Computed values

Crystal & Space group & Method & Remark & Result & measured \\
\hline
TiCo₂Al₃ & #123 & DFT-r2SCAN & - & log moment slope with log volume 4.25; hydrostatic bulk modulus 146 GPa & - \\
TiTa5Nb4 & C2/m & DFT-r2SCAN & - & elastic constant (C11) 242 GPa; elastic constant (C12) 155 GPa; elastic constant (C13) 146 GPa; elastic constant (C22) 249 GPa; elastic constant (C23) 148 GPa; elastic constant (C33) 248 GPa & - \\
SrCuZn & #12 & DFT-r2SCAN & - & shear modulus 15.6 GPa; Young's modulus 41.7 GPa; Poisson ratio 0.33; density 5.30 g/cm³; hydrostatic bulk modulus 40.5 GPa; universal anisotropy index 1.2 & - \\
Ag₂Ga₂SeS₃ & #5 & DFT-r2SCAN & - & mean Bader basin volume (Ag) 22.1 Å³; mean Bader basin volume (Ga) 13.0 Å³; mean Bader basin volume (Se) 29.9 Å³; mean Bader basin volume (S) 26.1 Å³ & - \\
MnAuS₂ & #166 & DFT-r2SCAN & - & magnetisation 0.58 T; spin polarisation at Fermi level 100 % & - \\
samarium(III) metaphosphate & #20 & DFT-r2SCAN & 4f levels left out & energy above hull 0.0 meV/atom; density 3.76 g/cm³ & - \\
Sr₃AuGa & #12 & DFT-r2SCAN & - & field gradient Vzz (Ga) 6.83 ×10²¹ V/m²; field gradient's asymmetry (Ga) 0.77; quadrupole coupling size (Ga) 28.2 MHz; highest NQR line (Ga) 15.5 MHz & - \\
Rb₂NiS₂ & #71 & r²SCAN+rVV10 & - & energy above hull 3 meV/atom; cohesive energy 3.56 eV/atom; density 4.01 g/cm³ & - \\
Ti₅As₃N & #193 & DFT-r2SCAN & - & field gradient Vzz (As) 11.0 ×10²¹ V/m²; field gradient's asymmetry (As) 0.72; quadrupole coupling size (As) 82.4 MHz; highest NQR line (As) 44.7 MHz; field gradient Vzz (N) -0.76 ×10²¹ V/m²; field gradient's asymmetry (N) 0.00 & - \\
La₂Al₂Ge₃ & #12 & DFT-r2SCAN & - & nearest neighbours (Al–Ge) 2.54 Å; nearest neighbours (Ge–Ge) 2.55 Å; nearest neighbours (La–Ge) 3.07 Å & - \\
Zr₂MoAl & #123 & DFT-r2SCAN & - & absorption of a small sphere in water (400 to 700 nm) 8.8 μm²/μm³; absorption of a small sphere in water (700 to 1350 nm) 4.7 μm²/μm³ & - \\
BaCu₃S₃ & #223 & DFT-r2SCAN & - & mean Bader basin volume (Ba) 26.9 Å³; mean Bader basin volume (Cu) 13.3 Å³; mean Bader basin volume (S) 22.8 Å³ & - \\
K3Cm(AsO4)2 & P21/m & DFT-r2SCAN & - & volume 15.6 Å³ per atom & - \\
Ca₂[B₃O₃(OH)₆](OH)·3H₂O & #2 & DFT-r2SCAN & - & bulk over shear modulus 1.75; longitudinal sound speed 6.44 km/s; transverse sound speed 3.67 km/s; mean sound speed 4.07 km/s; Debye temperature 608 K; minimum lattice thermal conductivity 1.9 W/(m K) & - \\
Mg2Cr3O8 & P63mc & r²SCAN+U & - & energy above hull 72 meV/atom; density 4.09 g/cm³ & - \\
Lu2(CN2)3 & R32 & DFT-r2SCAN & - & volume 15.2 Å³ per atom & volume 15.16 Å³/atom (293 K, diffraction) \\